Calculated properties

When a (010)-cut slab of Ga$_{3}$PAs$_{2}$ (~10 Å thick ({10-10} of the parent hexagonal lattice), outermost As replaced by Sb) is calculated with optB86b-vdW (remark: doubtful: the gap is so narrow that the bands may be crossed or inverted), the calculated smallest direct gap is 0.322 eV.

We ran HSE06 on Al$_{2}$GeO$_{5}$(001) surface in Cmcm, No. 63 (9.4 Å slab) and found that its calculated smallest direct gap is 6.065 eV.

We ran HSEsol on a (11-20) film of NaAcTe2 (about 9 Å thick ({110} on the underlying cubic axes), with Bi for the outermost Ac) and found that its calculated smallest direct gap is 1.807 eV.

We ran HSEsol on AlAgMg$_{2}$Se$_{4}$(100) surface in I$\bar{4}$2m, No. 121 (5.9 Å slab) and found that its calculated smallest direct gap is 2.267 eV.

When Bi$_{2}$PoSe$_{2}$ in R3m, No. 160 is calculated with HSE06+D3(BJ), the calculated smallest direct gap is 0.616 eV and the hole mass (harmonic mean over directions) is 0.247 m_e.

When GaIn$_{4}$As$_{5}$(100) surface in I$\bar{4}$, No. 82 (14.2 Å slab) is calculated with PBEsol, the calculated smallest direct gap is 0.747 eV. Experiment gives In0.8Ga0.2As (alloy, zinc blende, F-43m) a band gap of 0.51 eV (film, 300 K, photoluminescence).

We ran HSE06@PBE on a two-dimensional (2D) nanosheet of ZrHf$_{2}$Se$_{6}$ in C2/m, No. 12 (layer number N = 1) and found that its calculated smallest direct gap is 1.564 eV.

We ran HSE06+D3 on ScTeI in Pmmn, No. 59 and found that its calculated smallest direct gap is 1.491 eV and its hole mass (harmonic mean over directions) is 0.354 m_e.

We ran HSE06 on AgNa$_{4}$Cl$_{5}$ in R$\bar{3}$m, No. 166 and found that its calculated smallest direct gap is 4.558 eV and its hole mass (harmonic mean over directions) is 1.861 m_e.

When InAsF$_{6}$(11$\bar{2}$0) surface in R$\bar{3}$, No. 148 (15.2 Å slab) is calculated with r2SCAN+SOC, the calculated smallest direct gap is 4.113 eV.

We ran HISS on IrPTe(010) surface in Pca2$_{1}$, No. 29 (12.1 Å slab) and found that its calculated smallest direct gap is 1.635 eV.

We ran rev-vdW-DF2 on the (001) surface of AuAlS2 in C2/c (8.8 Å film) and found that its calculated smallest direct gap is 1.990 eV.